| Crystal | Space group | Case | Theory | Result | experiment |
|---|---|---|---|---|---|
| 8H-SiC | P6_3mc, #186 | uniaxially strained by -3% along [1-100] | mTASK | calculated smallest direct gap 3.558 eV | unstrained SiC (cubic, F-43m): smallest direct gap 6.0 eV (300 K) |
| ordered Mg0.5Hg0.5Se | I-42d, #122 | uniaxially strained by -2% along [001] | GLLB-SC | calculated smallest direct gap 1.817 eV | - |
| Cs2KInBr4 | P2/m | at 1.5 GPa | HISS | calculated smallest direct gap 4.010 eV | - |
| K5H4Cl | Immm, #71 | - | DFT-HSE06 | calculated smallest direct gap 4.720 eV; shear modulus (Hill average) 10.37 GPa; Young's modulus (Hill average) 25.18 GPa; Poisson's ratio (Hill average) 0.215; longitudinal speed of sound in a polycrystal 4.297 km/s; transverse speed of sound in a polycrystal 2.590 km/s | - |
| CdZn4SeTe4 | R3m, #160 | (10-10)-plane biaxial strain: -1.2% | r²SCAN+D4 | calculated smallest direct gap 0.816 eV | - |
| dreyerite (BiVO4) | - | (001)-plane biaxial strain: -1.6% | DFT-HSE06 | calculated smallest direct gap 3.563 eV | - |
| RbZnSb | P63/mmc | - | DFT (LDA) | calculated smallest direct gap 0.574 eV | - |
| 2H-SnS2 | - | - | r²SCAN+D3(BJ) | calculated smallest direct gap 2.246 eV | smallest direct gap 2.88 eV (optical measurement) |
| NaHS | I4/m, #87 | (001)-plane biaxial strain: +1.2% | DFT-HSE06 | calculated smallest direct gap 3.898 eV | - |
| Sr3ZnO4 | I-42m, #121 | - | DFT-HSE06 | calculated smallest direct gap 3.907 eV | - |
| AtCl3 | Cmc21 | +1.8% shear strain between [100] and [001] | M05 | calculated smallest direct gap 3.298 eV | - |
| Cu2ThSb2 | P-3m1 | on the lattice of Na2ThSb2 | DFT-r2SCAN | calculated smallest direct gap 0.633 eV | - |
| AlGaTe5 | I-4 | - | DD-PBE0 | calculated smallest direct gap 1.871 eV | - |
| BaAgAsSe3 | P2_1/m, #11 | constrained to the BaAgSbSe3 lattice | DFT-HSE06 | calculated smallest direct gap 0.281 eV | - |
| PbSnTe2 | R-3m, #166 | - | DFT-HSE06 | calculated smallest direct gap 0.669 eV | - |
| HfO2 | P4_2/nmc, #137 | - | DD-RSH-CAM | calculated smallest direct gap 7.399 eV | HfO2 (phase not stated): smallest direct gap 5.9 eV |
| SnPb4SeTe4 | C2/m | +2% uniaxial strain along [001], other dimensions held | DFT-HSE06 | calculated smallest direct gap 0.868 eV; energy relative to the unstrained cell 2.621 meV/atom; uniaxial stress, positive in tension 1.267 GPa | - |
| ordered Sc0.75Al0.25N | C2/m, #12 | - | DFT-HSE06 | calculated smallest direct gap 2.438 eV | - |
| HgZn3SeTe3 | R3m | at 3 GPa | evGW0@r²SCAN | calculated smallest direct gap 0.905 eV | - |
| KAlH2 | Cmcm, #63 | - | DFT-HSE06 | calculated smallest direct gap 1.801 eV | - |
| Sr2AlTaO6 | P4/mmm | - | DFT (LDA) | calculated smallest direct gap 1.583 eV | - |
| Ga2InSbTe6 | Cm | - | HSE06+D3(BJ) | calculated smallest direct gap 0.912 eV | - |
| CsGaS2-mC16 | C2/c, #15 | - | GW (G0W0@HSE06) | calculated smallest direct gap 5.288 eV | - |
| CsSbCl6 | R-3, #148 | - | WC | calculated smallest direct gap 2.104 eV | - |